Experiment gives AuIn2 (Fm-3m) a volume of 22.91 Å³/atom (diffraction). PET-OMAD-S (machine-learned potential) gives AuIn2 [Fm-3m] an average volume per atom of 23 Å^3/atom.
DFT-r2SCAN predicts that Al₂Mo [P4/mmm, no. 123] has an average volume per atom of 19 Å^3/atom.